DFT results

LDA gives zirconium silicon telluride (ZrSiTe) (P4/nmm, tetragonal) (-3% uniaxial strain along [110]) a volume of 20.5 Å³ per atom. Experimentally, unstrained ZrSiTe (P4/nmm) has a volume of 21.58 Å³/atom (diffraction). SevenNet-0 (machine-learned potential) predicts that strontium zirconium trioxide (SrZrO3) (Cm, monoclinic) has a volume of 15.5 Å³ per atom. Experiment gives SrZrO3 (Pnma) a volume of 13.79 Å³/atom (diffraction). LDA predicts that MnFeAlAs (P21, monoclinic) (+2% uniaxial strain along [100], other dimensions held) has a computed band gap of 0.00 eV. MACE-MPA-0 (machine-learned potential) gives Mn3Ag2Zn5 (P4/mmm, tetragonal) an elastic constant C44 of 61.80 GPa, a Poisson's ratio (Hill average) of 0.308, a longitudinal speed of sound in a polycrystal of 4.243 km/s, a transverse speed of sound in a polycrystal of 2.236 km/s and an elastic Debye temperature of 304.3 K. GGA-PBEsol predicts that LiCrS2 (C2/m, monoclinic) has a computed band gap of 0.79 eV. GGA-PBE gives Pb2Si3Ge5 (R3m, rhombohedral) a formation energy of 0.21 eV per atom. MACE-MPA-0 (machine-learned potential) gives TiNbCN (P4/mmm, tetragonal) a volume of 10.5 Å³ per atom. r²SCAN predicts that Mn3Pt (P63/mmc, hexagonal) (+4.5% uniaxial strain along [1-100]) has a density of states at the Fermi level of 0.466 states/eV per atom. PBE+D3(BJ) predicts that aurous iodide (AuI) (P42/ncm, tetragonal) (+4.5% biaxial strain in the (001) plane) (remark: without LO-TO splitting) has a highest zone-center phonon of 201 cm⁻¹. GGA-PBEsol gives Y2CdSe4 (P-6m2) a lattice constant a of 4.814 Å, a lattice constant c of 11.17 Å, a density of 4.490 g/cm³ and a mean distance to the nearest neighbour of 2.683 Å. LDA gives MgCd2ZnSe4 (P3m1) a formation energy of -0.73 eV per atom. SCAN gives WTaN2 (P3m1, trigonal) (on the lattice of WMoN2) a density of states within about 0.2 eV of the Fermi level of 0.710 states/eV per atom. HSE06@PBE predicts that HfGeSiN4 (Cm) has a computed band gap of 2.62 eV. LDA predicts that Sb6C5O5 (Cm) has a formation energy of 0.33 eV per atom. LDA gives Li2MgPb (Fm-3m, cubic) a bulk modulus of 37 GPa. MACE-MPA-0 (machine-learned potential) gives Mo4CoPtNi2 (P4/mmm) a formation energy of -0.06 eV per atom. revTPSS gives LaYAl2O6 (I-42m, tetragonal) (remark: doubtful) a hole mass (harmonic mean over directions) of 1.047 m_e. GFN1-xTB (tight binding) predicts that Ge3Si (P-6m2) (remark: without LO-TO splitting) has a highest zone-center phonon of 371 cm⁻¹. GGA-PBE predicts that TiO2 (P3221) (+2.4% biaxial strain in the (0001) plane) has an electron effective mass of 1.19 electron masses. In the lab, unstrained TiO2 (anatase, I41/amd) shows an electron mass of 1 m_e (single crystal). MACE-MPA-0 (machine-learned potential) predicts that HfNbTi2O8 (Pm, monoclinic) (+3.6% shear strain between [100] and [010]) has an energy relative to the unstrained cell of 2.707 meV/atom and a shear stress of 2.680 GPa. GGA-PBEsol predicts that MgZn3S4 (Pm, monoclinic) has a shortest distance from S to its first shell of neighbours of 2.302 Å and a longest distance from S to its first shell of neighbours of 2.441 Å. vdW-DF-cx predicts that MgCoF4 (Cmmm) has a formation energy of -2.71 eV per atom. GGA-PBE gives Al2PAs (Cm, monoclinic) a bulk modulus of 75 GPa. PBE+U gives NaAgFe2O3 (P212121) a formation energy of -1.20 eV per atom.